Simulation summary

the indium gallium aluminum antimonide In2GaAl2Sb5 (R3m) (at a pressure of 1 GPa) was studied in r2SCAN, where its lattice constant a equals 4.438 angstrom, its c lattice constant equals 54.47 angstrom, its ρ equals 5.158 g/cm3, its average nearest-neighbor distance equals 2.692 angstrom, its shortest Ga–neighbor distance in the first coordination shell equals 2.650 angstrom and its maximum distance from Ga to its first-shell neighbors equals 2.695 angstrom. Within HSE06, the strontium gallium oxide SrGa4O7 (C2/c) (+0.8% strain applied along the [001] axis) is found to have a lattice constant a of 13.49 angstrom, a b lattice parameter of 9.219 angstrom, a c lattice constant of 5.765 angstrom, a ρ of 4.612 g/cm3, an average nearest-neighbor distance of 1.881 angstrom and a shortest O–neighbor distance in the first coordination shell of 1.800 angstrom. Experiment gives SrGa4O7 (C2/c) a = 13.462, b = 9.22, c = 5.708 Å (powder XRD, on the paper's own axes). Within HSE06, Mg3BN3 (P4/mmm) is found to have a lattice constant a of 3.081 angstrom, a c lattice constant of 7.854 angstrom, a ρ of 2.802 g/cm3, an average nearest-neighbor distance of 1.748 angstrom, a shortest B–neighbor distance in the first coordination shell of 1.337 angstrom and a maximum distance from B to its first-shell neighbors of 1.337 angstrom. When Mg3BN3 (hexagonal, Mg3BN3(I), low-pressure phase, P63/mmc) is measured, the density is 2.4 g/cm³ (calculated from lattice parameters). Zr2Hf3S6Se4 (P3m1) was studied in r²SCAN+D3(BJ), where its lattice constant a equals 3.695 angstrom, its c lattice constant equals 29.98 angstrom, its ρ equals 5.743 g/cm3, its average nearest-neighbor distance equals 2.592 angstrom, its shortest Zr–neighbor distance in the first coordination shell equals 2.554 angstrom and its maximum distance from Zr to its first-shell neighbors equals 2.684 angstrom. intermetallic Ti2Co3Al (Cmmm) was studied in r2SCAN, where its lattice constant a equals 4.147 angstrom, its b lattice parameter equals 12.44 angstrom, its c lattice constant equals 2.951 angstrom, its ρ equals 6.531 g/cm3 and its average nearest-neighbor distance equals 2.527 angstrom. SnCd2SiP4 (I-4) was studied in r2SCAN, where its lattice constant a equals 5.810 angstrom, its c lattice constant equals 11.05 angstrom, its ρ equals 4.411 g/cm3, its average nearest-neighbor distance equals 2.370 angstrom, its shortest Sn–neighbor distance in the first coordination shell equals 2.519 angstrom and its maximum distance from Sn to its first-shell neighbors equals 2.519 angstrom. La3SbAs2 (Immm) was studied in r2SCAN, where its lattice constant a equals 4.456 angstrom, its b lattice parameter equals 6.343 angstrom, its c lattice constant equals 13.43 angstrom, its ρ equals 6.023 g/cm3, its average nearest-neighbor distance equals 3.109 angstrom and its average distance from As to its 6 nearest neighbors equals 3.135 angstrom. CoPt3 (R-3m) was studied in r2SCAN, where its lattice constant a equals 2.728 angstrom, its c lattice constant equals 26.86 angstrom, its ρ equals 18.53 g/cm3 and its average nearest-neighbor distance equals 2.633 angstrom. Within r2SCAN, Al5P3Sb2 (R3m) is found to have a lattice constant a of 4.065 angstrom, a c lattice constant of 50.04 angstrom, a ρ of 3.280 g/cm3, an average nearest-neighbor distance of 2.443 angstrom, a shortest P–neighbor distance in the first coordination shell of 2.372 angstrom and a maximum distance from P to its first-shell neighbors of 2.453 angstrom. GaAlIn2P3As (Cm) was studied in r2SCAN, where its lattice constant a equals 8.102 angstrom, its b lattice parameter equals 8.075 angstrom, its c lattice constant equals 5.758 angstrom, its ρ equals 4.356 g/cm3, its average nearest-neighbor distance equals 2.440 angstrom and its angle between the a and c axes of the conventional cell equals 90.00 °. Within r2SCAN, PbSnMg2S2Se2 (Cm) (+1% strain applied along the [001] axis) is found to have a lattice constant a of 13.85 angstrom, a b lattice parameter of 3.957 angstrom, a c lattice constant of 6.859 angstrom, a ρ of 5.321 g/cm3, an average nearest-neighbor distance of 2.691 angstrom and a shortest Pb–neighbor distance in the first coordination shell of 2.940 angstrom. BiSbSe3 (P21/m) was studied in HSE06, where its lattice constant a equals 7.188 angstrom, its b lattice parameter equals 4.069 angstrom, its c lattice constant equals 10.85 angstrom, its ρ equals 6.029 g/cm3, its average nearest-neighbor distance equals 2.736 angstrom and its angle between the a and c axes of the conventional cell equals 99.83 °. GaIn3S4Te2 (Cm) was studied in r2SCAN, where its lattice constant a equals 13.72 angstrom, its b lattice parameter equals 4.024 angstrom, its c lattice constant equals 11.91 angstrom, its ρ equals 4.457 g/cm3, its average nearest-neighbor distance equals 2.469 angstrom and its angle between the a and c axes of the conventional cell equals 115.3 °. Within r2SCAN, the titanium gallium carbide Ti3GaC (Cmcm) (-1.6% strain applied along the [001] axis) is found to have a lattice constant a of 3.142 angstrom, a b lattice parameter of 10.72 angstrom, a c lattice constant of 8.267 angstrom, a ρ of 5.373 g/cm3, an average nearest-neighbor distance of 2.225 angstrom and a shortest Ti–neighbor distance in the first coordination shell of 2.109 angstrom. the sodium copper cadmium sulfide NaCuCdS2 (P3m1) was studied in r2SCAN, where its lattice constant a equals 3.959 angstrom, its c lattice constant equals 7.368 angstrom, its ρ equals 4.368 g/cm3 and its average nearest-neighbor distance equals 2.514 angstrom. the potassium lithium selenide KLiSe (P4/nmm) was studied in PBEsol, where its lattice constant a equals 4.458 angstrom, its c lattice constant equals 7.187 angstrom, its ρ equals 2.907 g/cm3 and its average nearest-neighbor distance equals 2.851 angstrom. As measured, it has a = 4.517, c = 7.241 Å (Guinier X-ray powder diffraction).